Calculated properties

Formula & Space group & System & Method & Calculated energy band gap [eV] & expt. \\
\hline
ordered Cd$_{0.5}$Zn$_{0.5}$Se & P3m1, #156 & - & r2SCAN & 1.2 & Cd0.5Zn0.5Se (alloy, F-43m): band gap = 2.1 eV (experimental value quoted from Adachi's 2009 compilation) \\
BeAgGaS3 & P-1 & (100) surface, 4.9 Å film & LDA & 0.0 & - \\